| Compound | Symmetry | Case | Functional | Remark | Result | experimental value |
|---|---|---|---|---|---|---|
| Cd5S4Te | #160 | - | HSE06 | - | theoretical band gap 0.69 eV | CdS0.8Te0.2 (alloy, wurtzite, P63mc): optical gap = 2.0 eV (film, direct allowed transition, optical transmission) |
| HgBeGeSe4 | #82 | - | r2SCAN | without LO-TO splitting | highest zone-center phonon 478 cm-1 | - |
| Al6As5N | P31m | - | HSE06 | - | theoretical band gap 1.56 eV | - |
| ZnCdMg2O4 | #38 | - | r2SCANh+SOC | - | theoretical band gap 2.64 eV | - |
| ZnBe3Se4 | #215 | - | GFN1-xTB (tight binding) | - | volume 18.7 Å³/atom | - |
| AlScAg2O4 | #187 | 2 + 2 superlattice | r2SCAN | doubtful | hole mass (harmonic mean over directions) 1.564 m_e | - |
| Zn2GeO4 | I-42m | - | RPA@r2SCAN | - | formation energy -1.78 eV/atom | - |
| AlIn5P4As2 | #156 | +2.4% biaxial strain in the (0001) plane, other dimensions held | evGW0@r2SCAN | - | theoretical smallest direct gap 1.030 eV | - |
| Ni2PtTi | #123 | - | LDA | - | volume 12.2 Å³/atom | - |
| Zn3Mg2Se3TeS | #8 | - | r2SCAN | - | theoretical smallest direct gap 1.790 eV | - |
| GaAlMg6 | #123 | - | r2SCAN | - | volume 20.3 Å³/atom | - |
| SrBaTe2 | #123 | +2% uniaxial strain along [001] | PBEsol | - | energy relative to the unstrained cell 3.486 meV/atom; uniaxial stress, positive in tension 1.408 GPa | - |
| B2PSb | #160 | +1.5% biaxial strain in the (11-20) plane | r2SCAN50 | - | theoretical band gap 2.81 eV | - |
| zirconium molybdate | #15 | - | evGW@r2SCAN | - | theoretical smallest direct gap 5.330 eV | - |
| Ru2CaGeAs | #107 | -0.5% biaxial strain in the (100) plane | r2SCAN+SOC | - | volume 17.9 Å³/atom | - |
| ZrPtGa | P63/mmc | +1.5% uniaxial strain along [11-20], other dimensions held | HSE06 | - | density of states within about 0.2 eV of the Fermi level 0.489 states/eV per atom; energy relative to the unstrained cell 3.722 meV/atom; uniaxial stress, positive in tension 4.425 GPa | - |
| LaYPt2 | Amm2 | - | SevenNet-0 (machine-learned potential) | without LO-TO splitting | highest zone-center phonon 122 cm-1 | - |
| PtY2Si | #38 | - | PBEsol | - | bulk modulus 100 GPa | - |
| CoTi2 | #139 | at 8 GPa | HSE06 | - | density of states within about 0.2 eV of the Fermi level 0.524 states/eV per atom; spin polarisation near the Fermi level 11.61 %; largest spin moment on one atom 1.575 μB | - |
| GaZn2LaGe | #44 | - | PET-MAD-S 1.6 (machine-learned potential) | - | volume 19.4 Å³/atom | - |
| CoMn2Ge | #216 | -3% biaxial strain in the (001) plane | r2SCAN | doubtful: the run may have ended in a false, metastable or unconverged electronic or spin state | mean Fermi velocity 4.190 10⁵ m/s; largest spin moment on one atom 3.796 μB | - |
| Zr3Sc2N4 | #164 | - | r2SCAN | - | volume 13.1 Å³/atom | - |
| Sr2HfO4 | Pbam | +1.5% biaxial strain in the (001) plane | HSE06 | - | lowest optical phonon at the zone centre (negative if imaginary) 61.54 cm⁻¹ | - |
| SnPb2MgSe4 | #12 | at 3 GPa | PBEsol | without LO-TO splitting | highest zone-center phonon 217 cm-1 | - |
| Al3CuNiIr | #99 | - | r2SCAN | - | lowest optical phonon at the zone centre (negative if imaginary) 110.7 cm⁻¹ | - |
| TaB2 | Pmmn | - | rev-vdW-DF2 | - | density of states within about 0.2 eV of the Fermi level 0.496 states/eV per atom; shear modulus (Hill average) 154.2 GPa; Young's modulus (Hill average) 384.7 GPa; Poisson's ratio (Hill average) 0.247; longitudinal speed of sound in a polycrystal 6.541 km/s; transverse speed of sound in a polycrystal 3.791 km/s | TaB2 (P6/mmm): shear modulus = 228 GPa (powder), Young's modulus = 478 GPa (ceramic, 298 K, extrapolated to zero porosity) |
| BaP3 | #12 | - | HSE06 | - | theoretical band gap 1.21 eV | - |
| Al2ZnY3 | #123 | - | r2SCAN+rVV10+SOC | - | theoretical band gap 0.00 eV | - |
| inverse spinel Mg2SnO4 | Imma | - | r2SCAN | - | lattice constant a 6.046 Å; lattice constant b 6.216 Å; lattice constant c 8.596 Å; density 4.756 g/cm³; mean distance to the nearest neighbour 2.019 Å | Mg2SnO4 (Fd-3m): density = 4.74 g/cm³ |
| W2CGe | #160 | - | r2SCAN+SOC | - | volume 13.2 Å³/atom | - |
| Cs3Fr3H2Cl4 | #12 | - | PBEsol | - | static dielectric constant 7.4 | - |
| Co2VNbTi8 | #139 | +1% biaxial strain in the (001) plane | PBEsol | - | density of states within about 0.4 eV of the Fermi level 1.565 states/eV per atom; mean in-plane stress, positive in tension 1.801 GPa | - |